Calculated properties

Crystal & Space group & Theory & Plasma energy [eV] & rms band velocity at the Fermi level [×10⁵ m/s] & Electrical resistivity times electron MFP [×10⁻¹⁶ Ω m²] & Minimum plasma frequency [eV] & Maximum plasma energy ħω_p [eV] & Best-axis ρλ [×10⁻¹⁶ Ω m²] & expt. \\
\hline
monoclinic strontium cobalt carbide (SrCoC) & P21/c, No. 14 & DFT (r2SCAN) & 1.31 & 2.98 & 92.6 & 0.67 & 1.58 & 65.4 & - \\
trigonal lithium zinc fluoride (Li4Zn2F9) & P-3c1, No. 165 & DFT (r2SCAN) & 0.70 & 0.55 & 59.9 & 0.64 & 0.81 & 45.5 & - \\
V4GaAl & Cmmm & DFT (r2SCAN) & 2.62 & 2.10 & 16.0 & 1.22 & 3.57 & 8.69 & - \\
orthorhombic intermetallic Ba2Pt2Ag & Immm, No. 71 & DFT (r2SCAN) & 3.43 & 6.18 & 27.9 & 2.15 & 4.40 & 20.9 & - \\
monoclinic intermetallic Ti4Ta4W3 & C2/m, No. 12 & DFT (r2SCAN) & 3.33 & 2.86 & 13.9 & 2.49 & 3.93 & 10.3 & - \\
orthorhombic calcium lead platinum oxide (CaPb2PtO6) & Cmmm, No. 65 & DFT (r2SCAN) & 1.05 & 2.04 & 104 & 0.57 & 1.49 & 50.4 & - \\
monoclinic titanium telluride (Ti3Te4) & C2/m, No. 12 & r2SCAN+rVV10 & 1.40 & 1.92 & 54.2 & 0.82 & 1.74 & 37.7 & - \\
monoclinic cobalt platinum germanide (CoPtGe) & P21/m, No. 11 & DFT (r2SCAN) & 4.48 & 4.73 & 14.7 & 3.84 & 5.09 & 12.1 & - \\
tetragonal hafnium silicide (Hf8Si) & I4/mmm, No. 139 & DFT (r2SCAN) & 3.00 & 2.80 & 17.2 & 2.96 & 3.06 & 15.9 & - \\
orthorhombic lithium nitride (LiN) & Immm, No. 71 & DFT (r2SCAN) & 3.83 & 5.32 & 18.8 & 2.16 & 5.84 & 8.78 & - \\
orthorhombic intermetallic La5IrAg2 & Pbam, No. 55 & DFT (r2SCAN) & 2.16 & 2.28 & 26.1 & 1.92 & 2.54 & 20.3 & - \\
tetragonal intermetallic CaScIn2 & P4/mmm, No. 123 & DFT (r2SCAN) & 4.45 & 6.20 & 16.7 & 4.29 & 4.76 & 13.8 & - \\
orthorhombic iron boride (Fe5B2) & Cmmm, No. 65 & DFT (r2SCAN) & 4.04 & 4.11 & 14.3 & 3.50 & 4.53 & 11.4 & - \\
Hf3Co4As4 & Pm & DFT (r2SCAN) & 1.30 & 1.65 & 57.0 & 1.06 & 1.50 & 48.3 & - \\
V11W2 & R-3m & DFT (r2SCAN) & 2.64 & 2.54 & 20.7 & 2.42 & 2.74 & 20.0 & - \\
monoclinic gold tin arsenide (AuSnAs2) & C2/m, No. 12 & DFT (r2SCAN) & 5.89 & 10.3 & 15.6 & 4.73 & 6.74 & 12.8 & - \\
orthorhombic intermetallic Ba3Cu3Ga8 & Immm, No. 71 & DFT (r2SCAN) & 3.14 & 5.76 & 29.9 & 2.95 & 3.28 & 27.2 & - \\
4Hc-TaSe2 & P63mc & r2SCAN+rVV10 & 2.08 & 2.83 & 35.2 & 1.23 & 2.39 & 25.6 & TaSe2 (P63/mmc): plasma energy = 0.746 eV (single crystal, along c, polarised reflectivity) \\
orthorhombic scandium copper selenide (Sc2CuSe) & Cmcm, No. 63 & DFT (r2SCAN) & 3.10 & 3.69 & 19.5 & 1.84 & 3.88 & 12.8 & - \\
monoclinic intermetallic ScPd6Ga2 & C2/m, No. 12 & DFT (r2SCAN) & 4.82 & 5.99 & 13.3 & 4.15 & 5.23 & 11.4 & - \\
monoclinic intermetallic Ca2MgIn2 & C2/m, No. 12 & DFT (r2SCAN) & 3.41 & 4.94 & 22.4 & 2.79 & 3.74 & 17.6 & - \\
C14 Laves phase ZrRe2 & - & DFT (r2SCAN) & 4.14 & 3.94 & 11.8 & 4.06 & 4.30 & 11.0 & - \\
monoclinic potassium protactinium uranium selenide (K2Pa2USe6) & C2/m, No. 12 & r2SCAN+rVV10 & 0.46 & 1.19 & 319 & 0.38 & 0.55 & 225 & - \\
tetragonal intermetallic LiZr3Ir4 & I4/mmm, No. 139 & DFT (r2SCAN) & 5.02 & 7.01 & 14.4 & 3.52 & 7.13 & 7.51 & - \\